First-principles data

crystal  symmetry  system  theory  remark  result  expt.
Cu  -  (111) slab, roughly 8 Å in thickness, outermost Cu sites occupied by Co  GGA-PBE  -  workfunction 5.23 eV  -
(001)-oriented Ti2NbN3 surface  I4/mmm  t_film = 19.4 Å  revPBE  -  density of states within about 0.2 eV of the Fermi energy 0.449 states/eV per atom  -
SnGeSe2  P21/m  -  rev-vdW-DF2  -  mean interlayer d-spacing 11.42 angstrom  -
(010)-oriented MoAl2 surface  Cmmm  t_film = 18.2 Å  r2SCAN meta-GGA  -  calculated Eg 0.00 eV  bulk MoAl2 (phase not stated): band gap = 0 eV (metallic, no gap)
rhombohedral CrCl3  -  V_Cl⁰, periodic cell with 32 atoms  rVV10  doubtful  total magnetization of the cell 0.042 μB; largest local magnetic moment (spin contribution) 2.877 μB  -
VMo3Te2S6  Pm  -  PET-MAD-S 1.6 (machine-learned potential)  doubtful: it includes the strain energy of another functional's geometry  formation energy per atom -0.75 eV/atom  -
AgBiOCl2  Cmcm  2D sheet, layer count 2  rev-vdW-DF2  -  cleavage energy Ecl 0.83 J/m²  -
MnPS3  C2/m  H_i⁰, periodic cell with 30 atoms  rev-vdW-DF2  doubtful  total magnetization of the cell 0.012 μB; largest local magnetic moment (spin contribution) 4.085 μB  -
TaNi3  Pmmn  Hf substituting for Ta, 1 in 8  GGA-PBE  -  substitution energy -0.36 eV  -
TaNbAl6  P4/mmm  neutral Al-on-Ta antisite, 32-atom cell  GGA-PBE  -  density of states within about 0.4 eV of the Fermi energy 0.280 states/eV per atom  -
(11-20)-oriented BeZnSe2 surface  P3m1  t_film = 7.7 Å  RPBE  -  electron affinity χ 3.02 eV  -
WMo  Cmmm  (010) surface, 9.0 Å film  GGA-PBE  -  mean nearest-neighbour (NN) spacing 2.684 angstrom; geometric slab thickness excluding atomic radii 6.593 angstrom; minimum interatomic distance 2.679 angstrom  -
GaAlO3  R32  -  GGA-PBE  -  calculated width of the largest electronic gap close to EF 4.028 eV; calculated gap between the highest occupied and lowest unoccupied levels 4.028 eV  GaAlO3 (alloy, R-3c): band gap = 6.45 eV (film, XPS energy-loss onset)
Ti3CuAl2  P2/m  (001) surface, 20.4 Å film  GGA-PBE  -  workfunction 4.41 eV  -
Na6S2O8FCl  Fm-3m  neutral Na interstitial, 36-atom cell  PW91  doubtful  total magnetization of the cell 0.141 μB; largest local magnetic moment (spin contribution) 0.006 μB  -
PtAsBr  P3m1  2D sheet, number of layers: 1  PBE+D3(BJ)  doubtful  electron affinity χ 3.90 eV  -
Al3P2As  P3m1  (11-20) surface, 9.8 Å film  GGA-PBEsol  -  electron affinity χ 4.76 eV  -
AlTaO4  Cmmm  Zn_Al, on 1 of 4 sublattice sites  SevenNet-0 (machine-learned potential)  -  substitution energy 5.41 eV  -
(010)-oriented In2AlP3 surface  Cc  t_film = 12.2 Å  PET-OMAD-S (machine-learned potential)  -  surface energy σ 0.83 J/m²  -
1T-SnS2  -  -  HSE06@PBE  -  calculated width of the largest electronic gap close to EF 2.154 eV; calculated gap between the highest occupied and lowest unoccupied levels 2.154 eV  band gap = 2.2 eV (298 K, direct)
Al3Ga3PN5  P1  -  GGA-PBEsol  -  energy of mixing ΔE_mix (reference states: Ga6PN5 and Al6PN5, both in space group Cm) 4.060 meV per atom  -
(001)-oriented Nb3N5 surface  Cmcm  t_film = 15.5 Å  GGA-PBE  -  ionization potential 4.72 eV  -
NaInS2  R-3m  (11-20) surface, 3.8 Å film  GGA-PBEsol  -  mean nearest-neighbour (NN) spacing 2.545 angstrom; geometric slab thickness excluding atomic radii 2.280 angstrom; minimum interatomic distance 2.471 angstrom  -
SiGe  P63mc  -  r2SCAN+rVV10  -  calculated Eg 0.54 eV  Si0.5Ge0.5 (alloy, amorphous): optical gap = 1.45 eV (film, hydrogenated a-Si,Ge:H, about 50 at.% Ge, glow discharge, Tauc plot)